Calculated properties

- ordered In0.6Ga0.4Sb [Cm]: r2SCAN cell parameter a 14.98 Å, unit cell dimension b 4.515 Å, lattice parameter c 11.05 Å, density 5.576 g cm⁻³, mean nearest-neighbour distance 2.710 Å, β (conventional cell) 119.5 °
- ordered In0.5Ga0.5S [P21/m], +0.8% (010) biaxial strain: HSE06 cell parameter a 6.984 Å, unit cell dimension b 3.717 Å, lattice parameter c 9.664 Å, density 3.492 g cm⁻³, mean nearest-neighbour distance 2.376 Å, minimum first-shell distance around Ga 2.193 Å
- ZnCaSi [Cmcm]: r2SCAN cell parameter a 4.191 Å, unit cell dimension b 7.265 Å, lattice parameter c 8.295 Å, density 3.512 g cm⁻³, mean nearest-neighbour distance 2.675 Å, average distance d_avg from Si to the 3 nearest atoms 2.421 Å
- Ni5Ti [Cmmm]: r2SCAN cell parameter a 3.530 Å, unit cell dimension b 10.56 Å, lattice parameter c 3.562 Å, density 8.534 g cm⁻³, mean nearest-neighbour distance 2.472 Å
- Zn3BeSTe3 [R3m]: HSE06 cell parameter a 8.277 Å, lattice parameter c 10.05 Å, density 5.178 g cm⁻³, mean nearest-neighbour distance 2.380 Å
- calcium indate [Cmcm], +1% (100) biaxial strain: HSE06 cell parameter a 3.182 Å, unit cell dimension b 10.67 Å, lattice parameter c 10.56 Å, density 6.185 g cm⁻³, mean nearest-neighbour distance 2.179 Å, minimum first-shell distance around Ca 2.298 Å
- chromium disilicide [Fddd], +2% (001) biaxial strain: HSE06 cell parameter a 4.411 Å, unit cell dimension b 7.687 Å, lattice parameter c 8.256 Å, density 5.133 g cm⁻³, mean nearest-neighbour distance 2.423 Å, minimum first-shell distance around Si 2.423 Å; vs lab value: unstrained CrSi2 (C40, P6222): density 4910 kg/m³
- IrCo3 [P-6m2]: r2SCAN cell parameter a 2.603 Å, density 12.84 g cm⁻³, mean nearest-neighbour distance 2.490 Å, average distance d_avg from Ir to the 12 nearest atoms 2.604 Å
- tetracobalt nitride [Pm-3m], -3% (111) biaxial strain: r2SCAN cell parameter a 3.674 Å, density 8.382 g cm⁻³, mean nearest-neighbour distance 1.978 Å, minimum first-shell distance around Co 1.837 Å, maximum distance from Co to its first-shell neighbors 2.655 Å, out-of-plane strain ε⊥ for the (111) orientation 3.451 %; vs lab value: unstrained Co4N (Pm-3m): a = 3.738 Å
- Sn5Si2C [P3m1]: r2SCAN cell parameter a 4.172 Å, lattice parameter c 13.91 Å, density 5.242 g cm⁻³, mean nearest-neighbour distance 2.414 Å, minimum first-shell distance around C 1.893 Å, maximum distance from C to its first-shell neighbors 1.893 Å
- BiLaRa2O6 [R-3]: PBEsol cell parameter a 6.276 Å, lattice parameter c 15.19 Å, density 8.613 g cm⁻³, mean nearest-neighbour distance 2.285 Å
- CdZnGeSe4 [I-4]: r2SCAN cell parameter a 5.958 Å, lattice parameter c 10.48 Å, density 5.056 g cm⁻³, mean nearest-neighbour distance 2.424 Å
- AlInPSb [Pmm2]: r2SCAN cell parameter a 4.212 Å, unit cell dimension b 4.285 Å, lattice parameter c 6.040 Å, density 4.486 g cm⁻³, mean nearest-neighbour distance 2.530 Å, minimum first-shell distance around Al 2.443 Å
- Sn3Ba2O8 [C2/m], -1.5% (001) biaxial strain: HSE06 cell parameter a 12.41 Å, unit cell dimension b 6.385 Å, lattice parameter c 5.522 Å, density 6.103 g cm⁻³, mean nearest-neighbour distance 2.135 Å, minimum first-shell distance around Sn 2.046 Å
- NaSbO2 [C2/c]: r2SCAN cell parameter a 7.513 Å, unit cell dimension b 7.590 Å, lattice parameter c 5.548 Å, density 4.750 g cm⁻³, mean nearest-neighbour distance 2.055 Å, β (conventional cell) 128.6 °
- BiLi2NaI6 [R3]: r2SCAN cell parameter a 7.689 Å, lattice parameter c 21.16 Å, density 4.631 g cm⁻³, mean nearest-neighbour distance 3.008 Å, minimum first-shell distance around I 2.963 Å, maximum distance from I to its first-shell neighbors 3.259 Å
- Ni2AuSn2 [P3m1], at 12 GPa: r2SCAN cell parameter a 4.179 Å, lattice parameter c 5.182 Å, density 11.69 g cm⁻³, mean nearest-neighbour distance 2.517 Å, minimum first-shell distance around Ni 2.443 Å, maximum distance from Ni to its first-shell neighbors 2.744 Å
- β-cristobalite silicon dioxide [I-42d]: HSE06 cell parameter a 5.031 Å, lattice parameter c 7.332 Å, density 2.150 g cm⁻³, mean nearest-neighbour distance 1.609 Å, minimum first-shell distance around Si 1.609 Å, maximum distance from Si to its first-shell neighbors 1.609 Å; vs lab value: a = 5.07, c = 7.17 Å (β-cristobalite); SiO2 (hexagonal): density 2650 kg/m³ (298 K)
- Zr4BN3 [Pm-3m]: r2SCAN cell parameter a 4.656 Å, density 6.872 g cm⁻³, mean nearest-neighbour distance 2.328 Å
- In6NP4As [P3m1], at 2 GPa: r2SCAN cell parameter a 4.060 Å, lattice parameter c 19.99 Å, density 5.248 g cm⁻³, mean nearest-neighbour distance 2.448 Å, minimum first-shell distance around In 2.163 Å, maximum distance from In to its first-shell neighbors 2.614 Å
- W2TiN3 [Cm]: r2SCAN cell parameter a 7.484 Å, unit cell dimension b 2.857 Å, lattice parameter c 5.683 Å, density 12.78 g cm⁻³, mean nearest-neighbour distance 2.149 Å, β (conventional cell) 101.9 °
- AlIn3As3Sb [Pmm2], at 0.5 GPa: HSE06 cell parameter a 4.304 Å, unit cell dimension b 8.635 Å, lattice parameter c 6.060 Å, density 5.294 g cm⁻³, mean nearest-neighbour distance 2.581 Å, minimum first-shell distance around As 2.478 Å
- Ga5P3Se3 [Pmm2]: r2SCAN cell parameter a 3.859 Å, unit cell dimension b 11.58 Å, lattice parameter c 5.510 Å, density 4.575 g cm⁻³, mean nearest-neighbour distance 2.368 Å
- Mg2SrN2 [P-3m1], +1% (0001) biaxial strain: r2SCAN cell parameter a 3.646 Å, lattice parameter c 6.315 Å, density 3.751 g cm⁻³, mean nearest-neighbour distance 2.294 Å, minimum first-shell distance around N 2.179 Å, maximum distance from N to its first-shell neighbors 2.202 Å; vs lab value: unstrained Mg2SrN2 (P-3m1): a = 3.622, c = 6.359 Å
- Cu2YLaS4 [P-3m1], +1.5% (11-20) biaxial strain: r2SCAN cell parameter a 4.283 Å, lattice parameter c 14.28 Å, density 3.594 g cm⁻³, mean nearest-neighbour distance 2.307 Å, minimum first-shell distance around Y 2.794 Å, maximum distance from Y to its first-shell neighbors 2.822 Å
- CuAu-ordered Ga0.5Al0.5N, at 4 GPa: PBEsol cell parameter a 3.122 Å, lattice parameter c 4.393 Å, density 4.838 g cm⁻³, mean nearest-neighbour distance 1.896 Å, minimum first-shell distance around Ga 1.935 Å, maximum distance from Ga to its first-shell neighbors 1.935 Å
- BiIn2Ni4Ti4Sb [I-4]: HSE06 cell parameter a 5.913 Å, lattice parameter c 11.85 Å, density 7.908 g cm⁻³, mean nearest-neighbour distance 2.537 Å, minimum first-shell distance around Ti 2.511 Å, maximum distance from Ti to its first-shell neighbors 3.032 Å
- FePt [P4/nmm]: PBEsol cell parameter a 2.689 Å, lattice parameter c 7.422 Å, density 15.53 g cm⁻³, mean nearest-neighbour distance 2.584 Å; vs lab value: FePt (tetraferroplatinum, P4/mmm): density 15.07 g/cm³
- NiFe2W [P4/mmm], at 5 GPa: r2SCAN cell parameter a 3.582 Å, lattice parameter c 3.622 Å, density 12.66 g cm⁻³, mean nearest-neighbour distance 2.533 Å, minimum first-shell distance around W 2.533 Å, maximum distance from W to its first-shell neighbors 2.547 Å
- Zn2MgS3 [P3m1], at 1 GPa: r2SCAN cell parameter a 3.850 Å, lattice parameter c 9.462 Å, density 3.434 g cm⁻³, mean nearest-neighbour distance 2.339 Å, minimum first-shell distance around Mg 2.389 Å, maximum distance from Mg to its first-shell neighbors 2.436 Å
- Cs2PdBr4 [I4/mmm]: HSE06 cell parameter a 7.971 Å, lattice parameter c 9.773 Å, density 3.700 g cm⁻³, mean nearest-neighbour distance 2.822 Å, average distance d_avg from Cs to the 8 nearest atoms 3.748 Å
- Cu2SiS2Se [Imm2]: r2SCAN cell parameter a 3.744 Å, unit cell dimension b 11.05 Å, lattice parameter c 5.372 Å, density 4.458 g cm⁻³, mean nearest-neighbour distance 2.205 Å